First-principles data

compound, symmetry, functional, remark, result, measured
MgO₄SiZn, #12, DFT (r2SCAN), doubtful, hole mass (harmonic mean over directions) 3.321 m_e, -
ordered GaAs₀.₅Sb₀.₅, #25, DFT-PBE, -, longest distance from As to its first shell of neighbours 2.554 Å, -
IrPtW₂, #25, DFT-PBEsol, doubtful: it includes the strain energy of another functional's geometry, energy of formation -0.3 eV/atom, -
K2PtC2, P-3m1, DFT-PBE, without LO-TO splitting, top optical phonon 1782 cm-1, "highest zone-centre phonon = 1840 cm⁻¹ (powder, Raman)"